{"formula": "RhO2", "case": "sheet, +2% biaxial strain in its plane", "xc": "DFT (r2SCAN)", "D(E) averaged from about 0.2 eV below to about 0.2 eV above EF [states/eV per atom]": 0.982}
{"formula": "WTi3Si4", "sg": "#25", "xc": "TPSS", "remark": "doubtful: it includes the strain energy of another functional's geometry", "heat of formation [eV/atom]": -0.4}
{"formula": "GeSi2O6", "sg": "#5", "case": "at the lattice parameters of ZrSi2O6", "xc": "DFT (PBEsol)", "effective mass of electrons [m_0]": 0.52}
{"formula": "MgCdSSe", "sg": "#156", "case": "biaxial ε∥ = +1.2%, (10-10) plane", "xc": "vdW-DF-cx", "E_strained − E_unstrained [meV atom⁻¹]": 1.592, "average in-plane normal stress (+ tensile, − compressive) [GPa]": 0.800}
{"formula": "ScPb2AsS6", "sg": "#225", "xc": "PET-OMAD-S (machine-learned potential)", "lowest optical phonon frequency at Γ (imaginary shown as negative) [cm⁻¹]": -156.8}
{"formula": "InBPSb", "sg": "#160", "xc": "PBE+D3(BJ)", "elastic stiffness c13 [GPa]": 35.24, "elastic stiffness c33 [GPa]": 183.5, "elastic stiffness c44 [GPa]": 36.83, "Poisson's ratio (Hill)": 0.245, "Vickers hardness (empirical model) [GPa]": 6.959, "polycrystalline longitudinal sound velocity [km s⁻¹]": 5.092}
{"formula": "WMoSe2Te2", "sg": "#156", "xc": "rVV10", "calculated direct gap Eg,dir [eV]": 0.491}
{"formula": "In2GaAlSe6", "sg": "#146", "xc": "DFT (PBE)", "heat of formation [eV/atom]": -0.5}
{"formula": "SD-Li2PNO2", "case": "biaxial ε∥ = +3%, (010) plane", "xc": "DFT (r2SCAN)", "remark": "doubtful", "hole conductivity effective mass (directional harmonic mean) [m_0]": 7.683}
{"formula": "TaSi5Ge6", "sg": "#115", "case": "pressurized to 4 GPa", "xc": "DFT (PBEsol)", "D(E) averaged from about 0.4 eV below to about 0.4 eV above EF [states/eV per atom]": 0.322}
{"formula": "magnesium oxide", "xc": "rigid-ion Morse (force field)", "max. Γ phonon freq. (computed cell) [cm⁻¹]": 689.4}
{"formula": "Cd6TeS3Se2", "sg": "Cm", "case": "+1% biaxial strain in the (001) plane", "xc": "DFT (r2SCAN)", "volume per atom [A^3/atom]": 28}
{"formula": "cubic pyrochlore cadmium pyroniobate", "xc": "DFT (PBE)", "remark": "doubtful", "hole conductivity effective mass (directional harmonic mean) [m_0]": 1.691}
{"formula": "Eu2Tl2In", "sg": "#55", "xc": "PBE+U", "heat of formation [eV/atom]": -0.3}
{"formula": "VCrMo2N4", "sg": "#164", "case": "biaxial ε∥ = -1.2%, (0001) plane", "xc": "DFT (PBE)", "remark": "doubtful", "D(E) averaged from about 0.2 eV below to about 0.2 eV above EF [states/eV per atom]": 0.587, "E_strained − E_unstrained [meV atom⁻¹]": 5.842, "average in-plane normal stress (+ tensile, − compressive) [GPa]": -8.382}
{"formula": "Pb3SnTi2O9", "sg": "#8", "xc": "SevenNet-l3i5+D3(BJ) (machine-learned potential)", "remark": "without LO-TO splitting", "maximum zone-center phonon frequency (no LO-TO splitting) [cm⁻¹]": 768}
{"formula": "Sb2SSeTe", "case": "2D sheet, isotropic in-plane strain of +1.5%", "xc": "MACE-MPA-0 (machine-learned potential)", "remark": "without LO-TO splitting", "maximum zone-center phonon frequency (no LO-TO splitting) [cm⁻¹]": 214}
{"formula": "NiFe", "sg": "#166", "xc": "revPBE", "volume per atom [A^3/atom]": 12, "expt.": "NiFe (P4/mmm): volume 11.49 Å³/atom (diffraction)"}
{"formula": "Si3N4", "sg": "I-43d", "case": "on the lattice of Ge3N4", "xc": "DFT (PBE)", "lowest optical phonon frequency at Γ (imaginary shown as negative) [cm⁻¹]": 272.8, "mean high-frequency relative permittivity": 5.237, "expt.": "unstrained Si3N4 (phase not stated): electronic permittivity 4"}
{"formula": "SrBaTi2O6", "sg": "#225", "xc": "DFT (PBEsol)", "volume per atom [A^3/atom]": 12}
{"formula": "nickel monoaluminide", "sg": "#12", "xc": "DFT (LDA)", "D(E) averaged from about 0.2 eV below to about 0.2 eV above EF [states/eV per atom]": 0.512}
{"formula": "ZnCr2Te4", "sg": "Fd-3m", "xc": "PET-OMat-S (machine-learned potential)", "polycrystalline longitudinal sound velocity [km s⁻¹]": 3.652, "vt (polycrystal) [km s⁻¹]": 1.902, "Debye temperature ΘD from the average sound velocity [K]": 212.0}
{"formula": "PbSrSn2O6", "sg": "#187", "case": "pressurized to 6 GPa", "xc": "DFT (r2SCAN)", "change in cell volume [%]": -6.268}
{"formula": "WTe3O12", "sg": "#25", "xc": "rev-vdW-DF2", "calculated density [g/cm^3]": 6.578, "mean distance to the closest neighbouring atom [Å]": 1.888, "lattice parameter along the a axis [Å]": 3.782, "b lattice parameter [Å]": 3.862, "c-axis lattice parameter [Å]": 13.11, "mean bond length between the Te site and its 5 nearest neighbours [Å]": 1.959}